At the RS-DDH level, trigonal CsLuSe2 (cesium lutetium selenide) [#164] shows a calculated band gap of 3.0 eV.
According to hybrid DFT (HSE06), orthorhombic Hf3MoSi2 (hafnium molybdenum silicide) [#65] has a calculated band gap of 0.0 eV.
According to r2SCAN+rVV10, orthorhombic Sn2F3Br [#63] has a calculated band gap of 2.8 eV.
According to optB88-vdW, orthorhombic HfZr3C2N2 [#65] has a calculated band gap of 0.0 eV.
At the AM05 level, monoclinic Sr-Ni-In-Sn compound Sr2Ni2In3Sn3 [#5] shows a calculated band gap of 0.0 eV.
According to WC, hexagonal Zr5NbN6 (zirconium niobium nitride) [#187] has a calculated band gap of 0.0 eV.
At the hybrid DFT (HSE06) level, orthorhombic Ti-Ta-Mo compound Ti2TaMo3 [#65] shows a calculated band gap of 0.0 eV.
At the hybrid DFT (HSE06) level, rhombohedral CdZn3Se2Te2 [#160] shows a calculated band gap of 0.9 eV.
According to DD-RSH-CAM, orthorhombic Ca2MgPAs [#36] has a calculated band gap of 2.3 eV.
At the TASK level, kesterite-type Cu2ZnSnS4 shows a calculated band gap of 0.9 eV.
According to DFT (PBEsol), RbMg4Bi3 [P4/mmm] has a calculated band gap of 0.4 eV.
According to optB88-vdW, In3GaTeSeS2 [Pm] has a calculated band gap of 0.6 eV.
At the hybrid DFT (HSE06) level, monoclinic Tl3SeCl [#12] shows a calculated band gap of 0.7 eV.
According to DFT (PBEsol), tetragonal Ga2Te5 (gallium telluride) [#87] has a calculated band gap of 0.8 eV. When Ga2Te5 (I4/m) is measured, the smallest direct gap is 1.36 eV (film, optical absorption corrected for scattering).
According to hybrid DFT (HSE06), cubic Mg-Y-Co compound MgYCo4 [#216] has a calculated band gap of 0.0 eV.
According to hybrid DFT (HSE06), tetragonal NiAgTe (nickel silver telluride) [#129] (on the lattice of NiCuTe) has a calculated band gap of 0.0 eV.
At the DFT (r2SCAN) level, trigonal CsLiZnF6 (cesium lithium zinc fluoride) [#149] shows a calculated band gap of 0.0 eV.
At the DFT (LDA) level, In4Ga3AlSb8 [P-4m2] shows a calculated band gap of 0.0 eV.
According to r2SCAN+SOC, Ta4CN [P-3m1] has a calculated band gap of 0.0 eV.
According to hybrid DFT (HSE06), stannite Cu2ZnSiS4 [I-42m] (remark: doubtful: the cell isn't fully relaxed) has a calculated band gap of 2.6 eV. When Cu2ZnSiS4 (wurtz-stannite, Pmn21) is measured, the band gap is 2.99 eV (indirect, E perpendicular to c, extrapolated to 0 K).
According to hybrid DFT (HSE06), triclinic W3NbMo2Ru3Ni3 [#2] has a calculated band gap of 0.0 eV.
At the MGGAC level, lithium niobite (LiNbO2) shows a calculated band gap of 2.0 eV.
At the HSE12s level, InB3P2As2 [Amm2] (remark: doubtful) shows a calculated band gap of 0.5 eV.
At the DD-r2SCANH level, Ag3AlGa2O6 [C2/m] (+2% uniaxial strain along [001], other dimensions held) shows a calculated band gap of 2.6 eV.
At the hybrid DFT (HSE06) level, cubic Cs2KLuCl6 (cesium potassium lutetium chloride) [#225] shows a calculated band gap of 6.6 eV.
According to DFT (LDA), tetragonal Zr-Ru compound Zr4Ru [#87] has a calculated band gap of 0.0 eV.
At the AK13 level, rhombohedral RbAsTe2 [#160] shows a calculated band gap of 1.3 eV.
According to r2SCAN+D4, triclinic Te2O3F2 [#2] (+2% biaxial strain in the (001) plane) has a calculated band gap of 3.9 eV.
According to DFT (LDA), orthorhombic MoGaB4 (molybdenum gallium boride) [#71] has a calculated band gap of 0.0 eV.
At the DFT (PBEsol) level, W [Im-3m] (+0.75% uniaxial strain along [110]) shows a calculated band gap of 0.0 eV. In the lab, unstrained W (Im-3m) shows a band gap of 0 eV (a metal, no gap).
At the hybrid DFT (HSE06) level, rhombohedral BaGeO3 [#148] (+1% biaxial strain in the (11-20) plane) shows a calculated band gap of 5.0 eV.
At the TM level, orthorhombic IrSi2 (iridium silicide) [#58] shows a calculated band gap of 0.0 eV.